With r²SCAN, we obtain for orthorhombic RhAl3 [Cmcm] a density of states N(E) averaged over approximately E_F ± 0.2 eV of 0.347 states/eV per atom, a VRH shear modulus G of 67.38 GPa, a Young's modulus E in the Hill approximation of 175.0 GPa, a polycrystalline Poisson's ratio ν (Hill average) of 0.299, a speed of sound (longitudinal, polycrystalline) of 6.658 km/s and a polycrystalline transverse sound velocity of 3.567 km/s.
With GGA-PBEsol, we obtain for triclinic Ag2InGaSeTe3 [P1] (pressure: 2 GPa) a V/N of 29 A^3/atom.
Calculations on MgO [I4/m] with B3LYP yield a calculated lowest direct band-gap energy E_dir of 5.379 eV. Experiment gives MgO (Fm-3m) a band gap of 8.0 eV (probably optical gap).
Calculations on L12 TiPd3 (biaxially strained by +1% in the (001) plane) with rVV10 yield a density of states N(E) averaged over approximately E_F ± 0.2 eV of 0.740 states/eV per atom, an average v_F of 1.818 10⁵ m/s, an energy relative to the unstrained structure of 1.884 meV per atom and an average in-plane normal stress (+ tensile, − compressive) of 2.267 GPa.
Calculations on LaPdGe2Si [I4mm] with GGA-PBEsol yield a compression modulus of 106 GPa.
Calculations on cubic PtCu3 [Pm-3m] with revTPSS yield a calculated band-gap energy of 0.0 eV. Experimentally, it has a band gap of 0 eV (ordered L1_2, metallic, no gap).
With GGA-PBEsol, we obtain for monoclinic In6Bi3Pt [Cm] a density of states N(E) averaged over approximately E_F ± 0.4 eV of 0.447 states/eV per atom and a maximum phonon frequency at Γ (simulation cell) of 153.8 cm⁻¹.
With HSE, we obtain for NiAs-type baria [P63/mmc] (uniaxial strain ε = -2.4% along [1-100]) a calculated lowest direct band-gap energy E_dir of 3.828 eV, an energy relative to the unstrained structure of 2.874 meV per atom and a uniaxial tensile stress (negative in compression) of -1.853 GPa. Measurements on unstrained BaO (NaCl type, Fm-3m) find a smallest direct gap of 3.98 eV (single crystal, 2 K, direct gap at X point).
Calculations on monoclinic Nb2S5 [C2/m] with r²SCAN yield a formation energy from the elements of -0.8 eV per atom.
Calculations on hexagonal LiO [P63/mmc] (+0.8% biaxial strain in the (0001) plane) with r²SCAN yield a V/N of 8 A^3/atom. As measured, unstrained LiO (P63/mmc) has a volume of 8.37 Å³/atom (diffraction).
With r²SCAN+rVV10, we obtain for orthorhombic Ag2Au2TeSe [Cmm2] (remark: doubtful: it includes the strain energy of another functional's geometry) a formation energy from the elements of -0.1 eV per atom.
With TPSSh, we obtain for Al3PAsSb [Cm] (+6.75% shear strain between [010] and [001]) a calculated band-gap energy of 1.0 eV.
Calculations on MgCd3Se4 [P-43m] with DFT-LDA yield a V/N of 27 A^3/atom.
Calculations on tetragonal LaAl4 [I4/mmm] with DFT-LDA yield a V/N of 20 A^3/atom.
Calculations on Cd2Pb2SeTe3 [R3m] with PBEsol0+SOC yield a calculated lowest direct band-gap energy E_dir of 1.828 eV.
With HSE, we obtain for tetragonal Co2RuSi2 [I4/mmm] a formation energy from the elements of 0.1 eV per atom.
Calculations on hexagonal NiSn [P63/mmc] (uniaxial strain ε = -1.5% along [0001]) with HSE yield a density of states N(E) averaged over approximately E_F ± 0.2 eV of 0.377 states/eV per atom, an average v_F of 9.881 10⁵ m/s, an energy relative to the unstrained structure of 1.967 meV per atom and a uniaxial tensile stress (negative in compression) of -2.295 GPa.
Calculations on monoclinic In2Ga2AsSb2P [Pm] with HISS yield a hole conductivity effective mass (directional harmonic mean) of 0.136 m_e and a mixing energy relative to In2Ga2AsSb3 and In2Ga2AsP3 in the Pm structure of 37.12 meV per atom.
With HSE06+BSE, we obtain for tetragonal Li2O (dilithium oxide) [P42/mnm] (uniaxial strain ε = +1.5% along [100]) an E_b^exc of the direct-exciton ground state of 0.712 eV, an energy of the lowest optically active exciton of 4.498 eV and a refractive index n at 589 nm with electron-hole interaction of 1.887. Experiment gives unstrained Li2O (antifluorite (C1), Fm-3m) a refractive index of 1.644 (at 589 nm).
With mTASK, we obtain for rhombohedral SrMg2TeO6 [R-3] (pressure: 7.5 GPa) a calculated lowest direct band-gap energy E_dir of 6.013 eV.
Calculations on orthorhombic KZrF5 [Immm] (biaxially strained by -0.5% in the (001) plane) with GGA-PBEsol (remark: without LO-TO splitting) yield a highest-frequency Γ mode without LO–TO splitting of 591 cm⁻¹.
With HSE, we obtain for CaF2-type platinum dialuminide (under uniaxial strain of +2.4% in the [111] direction, other dimensions fixed) a minimum optical phonon frequency ω_min at the Γ point (imaginary modes negative) of 215.4 cm⁻¹.
With PET-MAD-S 1.6 (machine-learned potential), we obtain for tetragonal ScZrTi2P2 [I4mm] (remark: without LO-TO splitting) a highest-frequency Γ mode without LO–TO splitting of 358 cm⁻¹.
With r²SCAN, we obtain for orthorhombic Li4CuNBrCl [Imm2] (biaxially strained by +1% in the (010) plane) a cell parameter a of 3.685 angstrom, a unit-cell parameter b of 6.079 angstrom, a length of lattice vector c of 11.86 angstrom, a mass density of 2.758 g/cm^3, an average nearest-neighbor distance ⟨d_NN⟩ of 2.106 angstrom and a smallest first-neighbour distance of lithium of 1.978 angstrom.
With DD-RSH-CAM, we obtain for tetragonal YTi2TaO8 [I-4m2] a calculated band-gap energy of 5.5 eV.
Calculations on hexagonal MnN (manganese mononitride) [P-62m] with GGA-PBEsol (remark: without LO-TO splitting) yield a highest-frequency Γ mode without LO–TO splitting of 667 cm⁻¹.
With HSE, we obtain for orthorhombic In3Al2NAs4 [Imm2] (remark: doubtful: it includes the strain energy of another functional's geometry) a formation energy from the elements of -0.4 eV per atom.
Calculations on trigonal Pd9InSb2 [P-3m1] (applied [0001]–[1-100] shear of +4.5%) with r²SCAN (remark: without LO-TO splitting) yield a highest-frequency Γ mode without LO–TO splitting of 202 cm⁻¹.
With r²SCAN+rVV10, we obtain for Sn2S3 [P-3m1] (on the lattice of Sn2Se3) a minimum optical phonon frequency ω_min at the Γ point (imaginary modes negative) of 48.55 cm⁻¹.
With r²SCAN+rVV10, we obtain for rhombohedral H6O2ICl [R3m] (biaxially strained by -3% in the (0001) plane) a V/N of 13 A^3/atom.
Calculations on MnP-type IrSi [Pnma] with LAK (remark: doubtful: it includes the strain energy of another functional's geometry) yield a formation energy from the elements of -0.7 eV per atom. Experimentally, it has a formation enthalpy of -127.6 kJ/mol (powder, high-temperature mixing calorimetry).
Calculations on monoclinic InAl2GaTeSe3 [Cm] with rVV10 yield a formation energy from the elements of -0.5 eV per atom.